According to DSH, Au substituting for Zn (Au(Zn)) in Mg5ZnO6 (magnesium zinc oxide) in P4/mmm, No. 123 (1 in 4) (remark: doubtful) has a net spin magnetization integrated over the cell of 0.000 μ_B and a largest atomic spin magnetic moment of 0.000 μ_B.
According to HSE06, the (10-11) surface of ZrCr6Ge6 in P6/mmm (11.5 Å film) has a calculated band-gap energy of 0.00 eV.
At the HSE06 level, the neutral C interstitial (C(i)) in Y3O (yttrium oxide) in P6322, No. 182 (24-atom cell) shows a mean density of states in a window of roughly ±0.4 eV centred on E_F of 0.836 states/eV per atom.
According to HSEsol, Mn substituting for Mg (Mn(Mg)) in wurtzite-derived magnesium germanium nitride (1 in 8) has a calculated maximum gap around the Fermi energy of 3.380 eV, a calculated occupied-unoccupied gap of 3.380 eV, a net spin magnetization integrated over the cell of 5 μ_B and a largest atomic spin magnetic moment of 4.186 μ_B. Experiment gives MgGeN2 (Pna21) a band gap of 4.28 eV (film, optical transmittance).
According to PBEsol, Ba2MgP2 (barium magnesium phosphide) in Cmc21, No. 36 has a calculated lowest direct band-gap energy E_dir of 1.085 eV.
According to HSE06, a neutral native Sn interstitial (Sn(i)) in MgFeSn2O6 (magnesium iron tin oxide) in R3, No. 146 (40-atom cell) has a mean density of states in a window of roughly ±0.4 eV centred on E_F of 0.000 states/eV per atom, a net spin magnetization integrated over the cell of 16 μ_B and a largest atomic spin magnetic moment of 3.561 μ_B.
At the PBEsol level, a neutral In-site vacancy (V(In)) (next to 3 As and 1 P) in Ga4In3P4As3 in R3m, No. 160 (42-atom cell, from the pure elements) (remark: doubtful: it relaxed to a cell whose proportions differ from the given one's by over 8%) shows a formation energy E_f of 2.39 eV.
According to r2SCAN, Ge substituting for Si (Ge(Si)) (site 6 of 8) in Mo2Co2Ni3Si8 (molybdenum cobalt nickel silicide) in R3m, No. 160 (1 in 24) has a cell length a of 3.774 Å, a c lattice constant of 48.93 Å, a mean distance between the dopant and its 10 nearest neighbours of 2.664 Å and a ΔV/V (per-atom volumes) of 0.374 %.
According to r2SCAN+SOC, Si substituting for C (Si(C)) (site 5 of 5) in ordered Ta0.2Nb1.8C in P3m1, No. 156 (20% Si) has a mean density of states in a window of roughly ±0.4 eV centred on E_F of 0.473 states/eV per atom.
At the SOGGA level, S substituting for Se (S(Se)) in Mn2Sr2OSe2F2 in I4/mmm, No. 139 (1 in 8) (remark: doubtful: it includes the strain energy of another functional's geometry) shows an energy of substitution of -0.23 eV.
At the HSE03 level, lanthanum monosilicide in P21/m, No. 11 shows a volume per atom of 25.7 Å3/atom. In the lab, LaSi (Pnma) shows a volume of 25.16 Å³/atom (diffraction).
According to HSE06, a neutral Ag vacancy in Ag2CrGaF8 in Cmmm (24-atom cell, from the pure elements) (remark: doubtful: it includes the strain energy of another functional's geometry) has a formation energy E_f of 1.99 eV.
According to LDA, a freestanding sheet of CaGe2As2 in R-3m, No. 166 (1 layer) has an ionization potential (IP) of 4.64 eV.
According to HSE06, the (110) surface of Ti2RuNiGe2 in Pmn21 (9.7 Å film) has a calculated band-gap energy of 0.00 eV.
According to r2SCAN, Au5Zn2Al2 in C2/m has a formation enthalpy of -0.26 eV atom⁻¹.
At the r2SCAN level, Nb2CN(110) in Cmc21, No. 36 (4.1 Å film) shows an average distance from each atom to its closest neighbor of 2.085 Å, a film thickness (nucleus to nucleus) of 2.974 Å and a separation of the closest pair of atoms of 2.033 Å.